Calculated properties

At the r2SCAN level, the (001) surface of Sr3SeTe2 (Immm) (6.9 Å film) shows an electron affinity of 2.62 eV.
According to PBEsol, BaO$_2$ (#64) has a theoretical widest gap near the Fermi level of 2.767 eV and a theoretical gap between filled and empty levels of 2.767 eV.
At the BEEF-vdW level, Ti$_3$Se (#82) (remark: doubtful: it includes the strain energy of another functional's geometry) shows a formation energy of -0.59 eV per atom.
At the PET-OMat-S (machine-learned potential) level, a neutral Br vacancy (V$_{\mathrm{Br}}$) in AuCuCs$_2$Cl$_2$Br$_4$ (#139) (30-atom supercell, elemental reference states) shows a formation energy of 1.07 eV.
According to r2SCAN, the In$_2$ZnLa$_3$(11$\bar{2}$0) surface (#164) (d$_{slab}$ = 8.1 Å) has a work function of 3.31 eV.
At the r2SCAN+D3(BJ)-ATM level, the (110) surface of Rh4Pt5 (I4/mmm) (11.6 Å film) shows a work function of 5.49 eV.
At the PBEsol+DMFT level, CrCa$_3$N$_3$ (#63) shows a largest lasting moment of a d shell in the paramagnet of 0.962 μB and a largest instantaneous moment of a d shell of 1.839 μB.
According to r2SCAN, PbSbO$_2$I (#11) has a theoretical band gap of 2.51 eV. Measurements on PbSbO2I (alloy, I4/mmm) find a band gap of 2.48 eV (UV/Vis diffuse reflectance).
At the PET-MAD-S 1.6 (machine-learned potential) level, the (100) surface of Sc2Ti2Ge2N (I4/mmm) (8.0 Å film) shows a surface energy of 1.76 J/m².
According to PET-OMat-S (machine-learned potential), NbNiP$_2$ (#194) has an elastic constant C44 of 122.3 GPa, a Poisson's ratio (Hill average) of 0.249, a longitudinal speed of sound in a polycrystal of 6.961 km/s, a transverse speed of sound in a polycrystal of 4.023 km/s and an elastic Debye temperature of 548.7 K.
At the r2SCAN+rVV10 level, Cd substituting for Fe (Cd$_{\mathrm{Fe}}$) in Sn$_2$FeLiO$_6$ (#15) (site fraction 1/4) (remark: not the ground state; doubtful: it includes the strain energy of another functional's geometry) shows a substitution energy of 2.21 eV.
According to r2SCAN+SOC, H substituting for O (H$_{\mathrm{O}}$) (site 8 of 8) in NbBiO$_4$ (#2) (x_H = 6.25%) has a theoretical widest gap near the Fermi level of 2.603 eV and a theoretical gap between filled and empty levels of 0.000 eV. In the lab, NbBiO4 (P-1) shows an optical gap of 3.36 eV (at an unstated temperature, by diffuse reflectance, on a polycrystal).
At the LDA level, In$_2$ScN$_3$ (#164) shows a hole mass (harmonic mean over directions) of 0.419 m_e.
At the HSE06 level, neutral antisite Ge on the Rh sublattice (Ge$_{\mathrm{Rh}}$) (site 1 of 3) in Rh$_4$La$_2$Ge$_3$Si (#115) (40-site supercell) shows a density of states within about 0.4 eV of the Fermi level of 0.482 states/eV per atom.
At the TASK level, Sn$_3$HfO$_8$ (#3) shows a theoretical widest gap near the Fermi level of 3.976 eV and a theoretical gap between filled and empty levels of 3.976 eV.
According to MACE-MPA-0 (machine-learned potential), CdCs$_2$GeS$_4$ (#82) has a shear modulus (Hill average) of 8.62 GPa, a Young's modulus (Hill average) of 22.95 GPa, an elastic constant C11 of 49.17 GPa, an elastic constant C12 of 21.18 GPa, an elastic constant C13 of 15.26 GPa and an elastic constant C33 of 22.10 GPa.
According to PBEsol, a neutral Cu-on-Pt antisite (5-fold site) in Y2Pt3CuGa4 (P-4m2) (30-atom cell) (remark: doubtful: it relaxed to a cell whose proportions differ from the given one's by over 8%) has a density of states within about 0.4 eV of the Fermi level of 0.519 states/eV per atom.
According to r2SCAN, Zr substituting for Ti (Zr$_{\mathrm{Ti}}$) in InNbTi$_2$ (#225) (site fraction 1/16) has a substitution energy of 0.25 eV.
According to PET-OMat-S (machine-learned potential), CrMo$_2$Nb$_3$C$_6$ (#12) has a shear modulus (Hill average) of 153.4 GPa, a Young's modulus (Hill average) of 388.5 GPa, a highest zone-centre vibration of the computed cell of 694.2 cm⁻¹, a Poisson's ratio (Hill average) of 0.266, a longitudinal speed of sound in a polycrystal of 7.974 km/s and a transverse speed of sound in a polycrystal of 4.503 km/s.
At the r2SCAN level, the TlBaAs(11$\bar{2}$0) surface (#156) (d$_{slab}$ = 9.2 Å) shows a mean distance to the nearest neighbour of 2.982 Å, a distance between the film's outermost nuclei of 7.179 Å and a shortest distance between two atoms of 2.820 Å.
According to HSE06, As substituting for N (As$_{\mathrm{N}}$) (site 4 of 6) in MoSrN$_3$ (#1) (site fraction 1/18) has a theoretical widest gap near the Fermi level of 1.247 eV and a theoretical gap between filled and empty levels of 1.247 eV.
According to LDA, the AlPt$_2$Mn(1 1 0) surface (#123) (d$_{slab}$ = 4.0 Å) (remark: not the ground state) has a density of states within about 0.2 eV of the Fermi level of 0.530 states/eV per atom and a largest spin moment on one atom of 4.065 μB.
According to PET-OMAD-S (machine-learned potential), Y$_2$La$_4$SbP$_3$ (#38) has a shear modulus (Hill average) of 32.09 GPa, a Young's modulus (Hill average) of 82.79 GPa, a highest zone-centre vibration of the computed cell of 248.9 cm⁻¹, an energy of mixing from La2YSb2 and La2YP2 in the P4/mbm structure of 15.61 meV/atom, a Poisson's ratio (Hill average) of 0.290 and a longitudinal speed of sound in a polycrystal of 4.235 km/s.
At the PBEsol level, the MnMoAs(1 1 0) surface (#216) (d$_{slab}$ = 9.9 Å) (remark: doubtful) shows a surface energy of 2.41 J/m².